Relaxed structures from a DFT study of C on Al's site in LaAlO3 (R-3c)

They can include metastable forms and reference structures, such as a clean host or a free molecule. Learned potentials proposed many of the starting structures, and made any amorphous part.

A periodic cell (Al15CLa16O48, charge -1), relaxed in r2SCAN with forces of up to 0.21 eV/Å left:
80
Lattice="-5.3688 3.0997 8.7405 -5.3688 -3.0997 -8.7405 0 -6.1993 8.7405" pbc="T T T"
La -5.361 -3.161 -5.662
Al -2.689 -1.567 -4.36
O -5.293 -4.556 -3.363
O -4.083 -2.127 -3.255
O -6.768 -2.305 -3.248
Al -5.375 -2.993 -2.22
La -5.433 -5.873 -1.196
O -3.978 -3.801 -1.151
O -6.761 -3.831 -1.118
La -8.169 -1.601 -0.998
O -5.471 -1.553 -1.033
La -2.503 -1.522 -1.011
C -5.135 -8.045 -0.553
Al -5.362 -0.018 0.006
O -5.23 -7.839 0.888
O -2.583 -3.083 1.009
O -6.767 -5.482 1.127
O -4.117 -5.239 1.14
O -7.948 -3.112 1.076
La -5.375 -3.06 1.075
O -6.79 -0.64 1.109
O -4.181 -0.876 1.21
O -1.567 -0.666 1.196
O -9.407 -0.971 1.274
Al -5.366 -6.157 2.178
Al -8.026 -1.601 2.238
Al -2.724 -1.597 2.22
O -6.635 -7.179 3.166
O -3.952 -6.961 3.161
O -6.59 -2.293 3.206
O -1.241 -2.32 3.207
La -8.079 -4.678 3.272
La -2.639 -4.671 3.259
O -3.931 -2.566 3.281
La -5.376 -0.004 3.282
O -5.513 -4.751 3.403
O -9.267 -2.548 3.371
O -8.127 -0.084 3.391
O -2.84 -0.106 3.421
Al -5.376 -3.131 4.385
Al -2.678 1.531 4.373
O -7.98 -6.132 5.396
O -2.523 -6.132 5.414
O -5.244 -1.509 5.356
La -5.391 -6.237 5.49
O -6.831 -3.682 5.488
O -1.474 -3.683 5.456
La -8.082 -1.523 5.468
La -2.693 -1.496 5.454
O -6.781 0.694 5.497
O -4.078 0.902 5.508
O -9.533 -3.968 5.585
O -4.161 -3.966 5.574
Al -2.69 -4.605 6.533
Al -5.385 -0.073 6.541
Al -8.069 -4.612 6.557
O -6.644 -5.366 7.591
O -6.693 -1.04 7.574
O -3.991 -0.824 7.602
O -9.386 -5.687 7.735
O -3.844 -5.593 7.685
O -1.063 -5.399 7.655
O -2.759 -3.162 7.729
La -5.376 -3.101 7.683
O -5.488 1.302 7.698
O -8.196 -3.203 7.773
Al -8.063 -1.584 8.75
Al -2.718 -1.57 8.768
La -8.042 -4.702 9.848
La -2.63 -4.729 9.823
O -5.263 -4.618 9.758
La -5.363 0.129 9.783
O -6.801 -2.418 9.905
O -4.108 -2.188 9.876
Al -5.361 -3.112 10.928
O -6.642 -4.055 12.001
O -3.952 -3.865 11.971
O -5.471 -1.66 12.143
Al -5.375 -0.032 13.122
La -5.352 -3.163 14.224
